DFT results

We ran HSE06 on silver incorporated on the manganese sublattice (Ag_Mn) in tau-manganese aluminum in P4/mmm (1 in 16) and found that its density of states N(E) averaged over approximately E_F ± 0.4 eV is 0.353 states/eV per atom, its electron spin polarization in an energy window around E_F is -35.98 % and its maximum atom-resolved spin moment is 4.009 μ_B.
We ran HISS+SOC on a (100) slab of Ba2Cu2Cd2S5 in C2/m (6.6 Å film) and found that its calculated bandgap is 2.5 eV. As measured, bulk Ba2Cu2Cd2S5 (C2/m) has a band gap of 2.21 eV (UV-vis diffuse reflectance).
When TiCoNiZn in I-4m2 is calculated with PBEsol+DMFT, the long-time d-shell moment in the paramagnet (maximum over sites) is 0.201 μ_B, the max. instantaneous d moment is 1.637 μ_B and the m*/m_band is 1.335.
We ran r²SCAN on CaLa2HfO6 in P2_1/c and found that its electron band mass is 2.13 m_0.
When a (001) slab of TaNb4Se2S2 in C2/m (20.8 Å film) is calculated with r²SCAN, the surface formation energy is 0.8 J/m2.
We ran PBEsol+DMFT on germanium incorporated on the carbon sublattice (Ge_C) (site 4 of 4) in TiSi6C7 in Imm2 (14.3% Ge) and found that its long-time d-shell moment in the paramagnet (maximum over sites) is 0.057 μ_B and its max. instantaneous d moment is 1.543 μ_B.
We ran PBEsol on aluminum incorporated on the germanium sublattice (Al_Ge) (4-fold site) in Ca2Pd4SnGe3 in C222 (1 in 9) and found that its density of states N(E) averaged over approximately E_F ± 0.4 eV is 0.465 states/eV per atom.
When neutral antisite hafnium on the rhodium sublattice (Hf_Rh) (14-fold site) in HfRh3Ge2 in P6_3/mmc (36-atom cell, from the pure elements) is calculated with r²SCAN, the formation enthalpy is 0.7 eV.